DFT results

YScAu2Ga2 in P-3m1 | PET-OMAD-S (machine-learned potential) | Hill-averaged shear modulus GH: 48.74 GPa | Young's modulus (Voigt–Reuss–Hill average): 125.5 GPa | single-crystal elastic constant C11: 209.5 GPa | single-crystal elastic constant C12: 92.77 GPa | single-crystal elastic constant C13: 55.83 GPa | single-crystal elastic constant C33: 114.8 GPa
Rb2YBiTe4 in P2/m | GGA-PBEsol | polycrystalline shear wave velocity: 1.718 km s⁻¹ | Debye temperature from elastic wave velocities: 170.8 K
CsAuCl6 in R-3 | GGA-PBEsol | calculated Eg: 1.19 eV
Ga4AlN2As3 in R3m, biaxially strained by +0.5% in the (0001) plane | HSE | calculated Eg: 0.00 eV
Y3Ga5O4 in C2 | r²SCAN | electronic DOS in a window of about ±0.4 eV centered on the Fermi energy: 0.273 states/eV per atom
MgBeZn2Te4 in R3m, biaxially strained by -1.6% in the (10-10) plane | r2SCAN+D4 | volume per atom: 27.4 Å^3/atom
ZrRhPdAu in Pmmm | vdW-DF-cx | formation energy from the elements: -0.74 eV per atom
Ti2Ga in I4/mmm | GGA-PBEsol | electronic DOS in a window of about ±0.2 eV centered on the Fermi energy: 0.668 states/eV per atom | mean Fermi speed: 3.107 10⁵ m/s | free-carrier plasma energy averaged over all directions: 3.622 eV | ħω_p,ab: 4.203 eV | c-axis Drude plasma frequency: 2.007 eV | mean ρ0 × λ over crystal directions: 13.72 10⁻¹⁶ Ω m²
Ti2CuAl3 in P3m1 | GGA-PBEsol (remark: without LO-TO splitting) | highest Γ-point phonon frequency: 334 cm-1
NbPd in Pmma | LDA | volume per atom: 15.5 Å^3/atom
OsAsSe in P21/c | r²SCAN | volume per atom: 17.8 Å^3/atom
RbHS in P21/m, biaxially strained by +0.75% in the (010) plane | HSE | calculated direct band gap: 4.217 eV
CsNaLiTaS4 in I-4, P = 4 GPa | SCAN0 | volume per atom: 24.4 Å^3/atom
AuSnSb2 in Cmmm | HISS (remark: without LO-TO splitting) | highest Γ-point phonon frequency: 138 cm-1
ordered Zr0.5Ti1.5N in Imma | MACE-MPA-0 (machine-learned potential) | minimum optical phonon frequency ω_min at the Γ point (imaginary modes negative): 66.16 cm-1
SrCa2S3 in P-3m1 | LDA | formation energy from the elements: -2.33 eV per atom
LuAu5 in F-43m | GGA-PBEsol | calculated density: 17.20 g/cc | average nearest-neighbor distance: 2.858 Å | a-axis length: 7.650 Å | average of the 16 shortest interatomic distances from the Lu site: 3.207 Å
Li3EuBi2S6 in C2/m | GGA-PBEsol (remark: without LO-TO splitting) | highest Γ-point phonon frequency: 272 cm-1
MgO in Fm-3m, +1% uniaxial strain along [001] | CAM-B3LYP | calculated direct band gap: 9.885 eV; vs experimental value: unstrained MgO (Fm-3m): band gap = 7.8 eV
Mo2SiC in Imm2 | HSE | calculated Eg: 0.00 eV
IrNi4Zn5 in P4/mmm | HSE | electronic DOS in a window of about ±0.2 eV centered on the Fermi energy: 0.284 states/eV per atom
MgZn2Se3 in P31m | GGA-PBEsol | minimum optical phonon frequency ω_min at the Γ point (imaginary modes negative): 50.84 cm-1 | average high-frequency dielectric constant: 6.359 | κl,avg (300 K): 9.127 W/m·K | lattice thermal conductivity perpendicular to the c axis at room temperature: 9.053 W/m·K | lattice thermal conductivity in the c direction at room temperature: 9.274 W/m·K | mean κ_lat of the monoisotopic crystal at room temperature: 9.442 W/m·K; vs experimental value: MgZn2Se3 (alloy, P63mc): thermal conductivity = 2.287 W/(m K) (295 K, photopyroelectric calorimetry)
Ti3Ir2CuGaAl2 in Amm2 | r²SCAN | formation energy from the elements: -0.75 eV per atom
In2SeBr4 in I4/mmm | rev-vdW-DF2 | minimum optical phonon frequency ω_min at the Γ point (imaginary modes negative): 20.26 cm-1